Simulation summary

ferroelectric orthorhombic hafnium(IV) oxide(100) surface, 10.6 Å thick layer by HSE06@PBE → electron affinity 2.4 eV; vs observed: HfO2 (phase not stated): electron affinity 2.7 eV
Hf2Zr2N3 (R3m) by PET-MAD-S 1.6 (machine-learned potential) → lowest optical phonon at the zone centre (negative if imaginary) 57.89 cm⁻¹
rock-salt PbSe (Fm-3m), neutral Se vacancy, 32-atom cell by GGA-PBEsol (remark: doubtful: the moment doesn't fit the electron count, so bands are partly filled on this k-mesh) → net spin moment of the cell 0.750 μB, largest spin moment on one atom 0.116 μB
N₃Nb₂Ta (R32) by AM05 → energy of mixing from TaN and NbN in the P-6m2 structure -2.217 meV/atom
BiGeSbTe₄, neutral missing Te atom (v(Te)) (next to 3 Ge) in a sheet, 28-atom simulation cell by GGA-PBE (remark: doubtful) → ionization energy 4.6 eV
ordered Hf₀.₅Zr₀.₅N (P4/mmm) by PET-OMat-S (machine-learned potential) → elastic Debye temperature 516.8 K
cubic zinc telluride(110) surface, 10.7 Å thick layer by GGA-PBEsol → electron affinity 3.4 eV; vs observed: ZnTe (cubic, F-43m): electron affinity 3.5 eV
TaFe2 (Fd-3m), neutral Ta-on-Fe antisite, 24-atom cell, Fe-rich by GGA-PBEsol → defect formation energy 1.7 eV
ordered WTe₀.₂₅S₀.₇₅Se (Pm) by r2SCAN+rVV10 → volume 21 Å³/atom
Rh, (111) film, about 11 Å thick by GGA-PBEsol → density of states within about 0.2 eV of the Fermi level 1.532 states/eV per atom
AlGa₂N₃ (P3m1) by HSE06 hybrid DFT → calculated widest gap near the Fermi level 3.445 eV, calculated gap between filled and empty levels 3.445 eV; vs observed: AlGa2N3 (alloy, P63mc): band gap 4.09 eV (film, photoluminescence peak)
tetragonal perovskite potassium metaniobate, O-site N (N(O)) (6-fold site), 1-in-24 replacement by SevenNet-0 (machine-learned potential) → substitution energy 4.5 eV